Computed values

InBN2 (P-4m2) by DFT-r2SCAN → effective mass of electrons 0.18 m0
tetragonal B₂NP (#115) by PBEsol+D4 → transverse sound velocity vt of the polycrystalline aggregate 8.098 km s⁻¹, θD from elastic constants 1303 K
rhombohedral Ba₂AgO₂Br (#166) by PBEsol+U → volume 26.0 Å³ per atom
orthorhombic Sr₃GeO (#74) by DFT-HSE06 → formation energy from the elements -1.47 eV/atom
dolomite CaMgC₂O₆ by DFT-HSE06 → computed Eg (direct) 7.635 eV
orthorhombic SnGe₂Si₅ (#25) by DFT-r2SCAN → lowest q = 0 optical phonon frequency ν_opt (minus sign if imaginary) 74.64 1/cm
α-molybdenum monoboride, under biaxial strain of +1.6% in the (100) plane by MACE-MPA-0 (machine-learned potential) → volume 10.6 Å³ per atom [measured: unstrained MoB (I41/amd): volume = 10.23 Å³/atom (diffraction)]
Nb5Pd (Cmmm), +1% biaxial strain in the (010) plane by DFT-r2SCAN → lattice parameter a 4.706 angstrom, b-axis lattice constant 13.38 angstrom, unit-cell parameter c 3.354 angstrom, calculated density 8.983 g/cm^3, average nearest-neighbor distance 2.780 angstrom, minimum first-shell coordination distance d_min of Nb 2.754 angstrom